According to hybrid DFT (HSE06), Li9NS3 (Pm-3m, cubic) has a cell volume per atom of 13 Å³ per atom.

At the HSE06+D3(BJ) level, CuSiO3 (copper(II) metasilicate) (Pmma, orthorhombic) (under biaxial strain of -1.6% in the (001) plane) (remark: not the ground state) shows a magnetic moment per atom of 0.2 μB per atom.

According to rev-vdW-DF2, TlOI (Pmmn, orthorhombic) has a cell volume per atom of 26 Å³ per atom.

At the DFT-PBEsol level, wurtzite cadmium monoxide ([11-20] axis strained uniaxially by -2%) (remark: without LO-TO splitting) shows a top zone-centre optical mode of 440 cm^-1. Experiment gives unstrained CdO (rocksalt, Fm-3m) a highest zone-centre phonon of 262 cm⁻¹ (infrared measurements).

At the MACE-MPA-0 (machine-learned potential) level, Hf3Fe4Sn (R-3m) shows a bulk modulus B of 143 GPa.

According to DFT (r2SCAN), half-Heusler YNiSb has a unit-cell edge length a of 6.331 Å, a crystal density of 7.049 g cm⁻³, an average nearest-neighbor distance ⟨d_NN⟩ of 2.742 Å, a shortest bond length from Ni to its first coordination sphere of 2.742 Å and a first-shell Ni bond distance (max.) of 2.742 Å. As measured, it has a = 6.312 Å (diffraction).

At the DFT-PBEsol level, PtGe4S2Te3 (Cm, monoclinic) shows an electronic DOS in a window of about ±0.2 eV centered on the Fermi energy of 0.475 states/eV per atom.

According to MS0, Hg3STe2 (P1, triclinic) (remark: doubtful: it includes the strain energy of another functional's geometry) has a formation energy of -0.2 eV per atom.

At the DFT-PBEsol level, Ba2SrCdTe4 (Imma, orthorhombic) (Imma atomic arrangement with 46% mixed pairs) shows a cell volume per atom of 37 Å³ per atom.

According to AM05, TiW3S6Se2 (R-3m, rhombohedral) has a reflectance at 589 nm of 33.36 %, an index of refraction at 589 nm of 2.103, an extinction coefficient κ (λ = 589 nm) of 1.730, an index of refraction at 193 nm of 2.155 and an extinction coefficient κ (λ = 193 nm) of 1.912.

According to DFT-PBEsol, TiHfCN (P4/mmm, tetragonal) (remark: doubtful: two programs disagree under PBEsol; without LO-TO splitting) has a top zone-centre optical mode of 649 cm^-1.

According to hybrid DFT (HSE06), CoTeBr (P3m1, trigonal) has a conduction-band effective mass of 1.93 m₀.

At the hybrid DFT (HSE06) level, Sr2AgAuBi2 (P-4m2, tetragonal) shows a second-order elastic constant C33 of 74.11 GPa, a second-order elastic constant C44 of 16.07 GPa, a Poisson's ratio from the Hill-averaged bulk and shear moduli of 0.315, a longitudinal acoustic velocity (polycrystalline average) of 2.906 km s⁻¹, a polycrystalline shear wave velocity of 1.510 km s⁻¹ and a Debye temperature from elastic wave velocities of 161.0 K.

According to DFT-PBEsol, Y2CoNi3Si4 (P-4m2, tetragonal) (biaxially strained by +1.5% in the (100) plane, cell otherwise fixed) has an electronic DOS in a window of about ±0.2 eV centered on the Fermi energy of 0.526 states/eV per atom, a spin polarisation in the vicinity of the Fermi level of 4.49 %, a maximum local spin moment of 0.460 μ_B, an E_strain of 7.013 meV per atom and an average in-plane stress (tensile positive) of 5.158 GPa.

At the DFT-PBEsol level, Mn2FePtNi8 (Cm, monoclinic) shows a formation energy of -0.1 eV per atom.

At the hybrid DFT (HSE06) level, WCo3 (Pm-3n, cubic) (magnetic moments reversed on every other (111) plane) shows a magnetic moment per atom of 0.0 μB per atom.